Simulation summary

In experiments on unstrained CaSO4 (anhydrite, Cmcm), the electronic permittivity is 2.5 (polycrystal, at optical frequencies) and the refractive index is 1.57. Calculations on anhydrite (CaSO4) (Cmcm) (-2.4% biaxial strain in the (001) plane) with PBEsol yield a lowest optical phonon frequency at Γ (imaginary shown as negative) of 64.03 1/cm, a mean high-frequency relative permittivity of 2.790 and a long-wavelength index of refraction (isotropic average) of 1.670. With PET-OMat-S (machine-learned potential), we obtain for Li2InCd (Fm-3m) (at 2 GPa) a K0 of 39 GPa. In experiments on Mo (Im-3m), the bulk modulus is 261.2 GPa (bcc, polycrystal, 293 K). Calculations on Mo with PBEsol yield a K0 of 283 GPa. With PET-OMat-S (machine-learned potential), we obtain for TaTiCrC (No. 164) a volume per atom of 13.5 A^3/atom. Calculations on Cr2MnSb3 (No. 164) (under biaxial strain of +1% in the (0001) plane, other dimensions fixed) with SevenNet-l3i5 (machine-learned potential) yield an energy difference ΔE with respect to the unstrained lattice of 1.605 meV atom⁻¹ and an average in-plane normal stress (+ tensile, − compressive) of 1.271 GPa. With revPBE, we obtain for an isolated sheet of Hf3VSe8 (under an in-plane biaxial strain of +1.6%) (remark: doubtful: the average over energy may be far from the value at the Fermi level itself, and can even change the other way) a N(E) within ~0.2 eV of EF of 0.505 states/eV per atom. Calculations on Hf2ZrTiO8 (No. 21) (under biaxial strain of +1.2% in the (001) plane) with PBE yield a calculated VBM–CBM gap of 2.95 eV. Calculations on CdAs2 (No. 33) with PBE (remark: without LO-TO splitting) yield a highest Γ-point phonon frequency of 251 1/cm. With WC, we obtain for SrBaZr2O6 (No. 121) a volume per atom of 14.2 A^3/atom. Calculations on β-Si3N4 with PBEsol yield a hole conductivity effective mass (directional harmonic mean) of 1.000 m_0. Calculations on Si6CGe5 (No. 156) with GFN1-xTB (tight binding) yield a volume per atom of 20.9 A^3/atom. In experiments on MoN (P63mc), the volume is 10.01 Å³/atom (diffraction). Calculations on B1-MoN (No. 225) with r2SCAN yield a volume per atom of 10.1 A^3/atom.